DFT results

Task: estimate the r2SCAN result for TaIrPd<sub>2</sub> [R-3m].
Answer: cell volume per atom 15.1 A^3/atom

Q: What does LDA give for Co<sub>2</sub>Ni<sub>3</sub>IrP<sub>3</sub> [Amm2]?
A: The cell volume per atom is 10.9 A^3/atom.

Q: What does r2SCAN give for RbBF4 [P-43m]?
A: The cell volume per atom is 16.0 A^3/atom.
When RbBF4 (Pnma) is measured, the volume is 15.61 Å³/atom (diffraction).

Task: estimate the r2SCAN result for YCu2O2Cl [Cmmm].
Answer: cell volume per atom 16.9 A^3/atom

Task: estimate the r2SCAN result for Na<sub>6</sub>ZnS<sub>4</sub> [P6<sub>3</sub>mc].
Answer: cell volume per atom 21.4 A^3/atom

Q: What does r2SCAN give for lithium metaborate [I-42d]?
A: The cell volume per atom is 7.1 A^3/atom.
As measured, LiBO2 (P21/c) has a volume of 9.26 Å³/atom (diffraction).

Q: What does r2SCAN+rVV10 give for laurionite-type strontium hydroxide iodide?
A: The cell volume per atom is 21.7 A^3/atom.

Q: What does r2SCAN give for NaInO2 [R-3m]?
A: The cell volume per atom is 12.4 A^3/atom.

Task: estimate the r2SCAN result for ThRhAs [Pnma].
Answer: cell volume per atom 20.9 A^3/atom

Q: What does r2SCAN+rVV10 give for EuMg2Sb2 [P-3m1]?
A: The cell volume per atom is 29.1 A^3/atom.
When it is measured, the volume is 29.49 Å³/atom (diffraction).

Task: estimate the r2SCAN result for WBe12 [I4/mmm].
Answer: cell volume per atom 8.3 A^3/atom

Task: estimate the r2SCAN result for Sn2SF2 [P-3m1].
Answer: cell volume per atom 19.9 A^3/atom